Calculated properties

Crystal  Space group  System  Method  Remark  Result  experiment
RhPt  P4/mmm  -  DFT (PBEsol)  -  ρph(300 K) in the ab plane 6.325 μΩ-cm; e-ph resistivity at 300 K (I ∥ c) 5.792 μΩ-cm; electron-phonon coupling constant λ 0.442; 300 K electron mean free path 6.086 nm  -
BaSrCdB₂O₆  Cm  -  DFT (PBEsol)  -  electron effective mass m* 0.45 m₀  -
BiTeF  P63mc  +2% biaxial strain in the (0001) plane, other dimensions held  r2SCAN meta-GGA  -  low-frequency dielectric constant 67.6  -
SnTiSi₂O₇  C2  -  r2SCAN meta-GGA  -  average volume per atom 11.8 Å³ per atom  -
SrHgSi  P6₃/mmc  +2.4% strain along the [0001] axis, no transverse cell relaxation  SOGGA  without LO-TO splitting  highest-frequency Γ mode without LO–TO splitting 268 cm^-1  -
Au2Br3Cl  Pm  at 4 GPa  r2SCAN+D3(BJ)  -  average volume per atom 23.0 Å³ per atom  -
LaAgAu₃In  R3m  -  DFT (PBEsol)  -  arithmetic mean of the Voigt and Reuss shear moduli 29.45 GPa; Young's modulus E in the Hill approximation 81.12 GPa; frequency of the highest optical mode at Γ in the computed cell 211.2 cm^-1; Poisson's ratio from the Hill-averaged bulk and shear moduli 0.377; polycrystalline P-wave velocity 3.409 km s⁻¹; transverse elastic wave velocity in the polycrystal 1.514 km s⁻¹  -
HfZrGe₂O₈  I4̄m2  +1.6% equibiaxial strain in (100)  DFT (PBEsol)  -  softest optical mode frequency at q = 0 (negative if unstable) 120.5 cm^-1; average κL at 300 K 9.006 W m-1 K-1; lattice thermal conductivity κ⊥ (normal to c) at 300 K 8.590 W m-1 K-1; c-axis component of the lattice thermal conductivity tensor at 300 K 9.838 W m-1 K-1; direction-averaged lattice contribution to the thermal conductivity at 300 K with every element isotopically pure 9.076 W m-1 K-1  -
NbW₅Ta₂  I4/mmm  using the NbW₅Mo₂ cell parameters  DFT-LDA  -  density of electronic states g(E) within roughly 0.2 eV on either side of the Fermi level 0.439 states/eV per atom  -
NbSi  Pnma  -  DFT-LDA  -  density of electronic states g(E) within roughly 0.2 eV on either side of the Fermi level 0.574 states/eV per atom  -
Pt₃Cu  I4/mmm  -  r2SCAN meta-GGA  -  density of electronic states g(E) within roughly 0.2 eV on either side of the Fermi level 1.199 states/eV per atom; mean magnitude of the group velocity on the Fermi surface 2.701 10⁵ m/s  -
CsRbNaAlH₆  F4̄3m  +1% equibiaxial strain in (001)  r2SCAN meta-GGA  -  softest optical mode frequency at q = 0 (negative if unstable) 83.73 cm^-1; average electronic part of the relative permittivity 3.270; directionally averaged long-wavelength refractive index 1.808; birefringence Δn (ne − no) -0.005  -
Zn₄SeTe₃  R3m  -  DFT (PBEsol)  -  average volume per atom 26.5 Å³ per atom  -
Zr₂AgZn₆  P6/mmm  -  PET-OMAD-S (machine-learned potential)  -  B0 95 GPa  -
BaTa2S6  P-31m  -  r2SCAN meta-GGA  doubtful  electron effective mass m* 0.92 m₀  -
CsAuSe₃  C2/c  -  PET-OMat-S (machine-learned potential)  -  average volume per atom 34.7 Å³ per atom  volume = 31.67 Å³/atom (diffraction)
SiSn  Iba2  -  r2SCAN meta-GGA  -  density of electronic states g(E) within roughly 0.2 eV on either side of the Fermi level 0.155 states/eV per atom  -
Cd₆S₅Te  P3m1  -  PBEsol+U  -  average volume per atom 26.3 Å³ per atom  -
Mg₂CdSc₆In₃  C2/m  biaxially strained by +2.4% in the (100) plane, cell otherwise fixed  HISS  -  density of electronic states g(E) within roughly 0.4 eV on either side of the Fermi level 0.513 states/eV per atom; total energy per atom referenced to zero strain 12.47 meV/atom; mean in-plane stress (negative in compression) 3.513 GPa  -
Ge3C  R-3m  -  GFN1-xTB (tight binding)  -  softest optical mode frequency at q = 0 (negative if unstable) 41.68 cm^-1  -
cristobalite-like GeSe₂  I4̄2d  -  DFT (PBEsol)  -  theoretical lowest direct band-gap energy E_dir 1.584 eV  GeSe2 (P21/c): band gap = 2.5 eV (crystalline)
ScPdAs  F4̄3m  -  DFT (PBEsol)  -  average volume per atom 18.5 Å³ per atom  -
Au₂Sn  I4/mmm  -  PET-OMAD-S (machine-learned potential)  -  formation energy -0.10 eV atom⁻¹  -
K₂InH₅  P4/mmm  -  HSE06 hybrid DFT  -  electron effective mass m* 0.41 m₀  -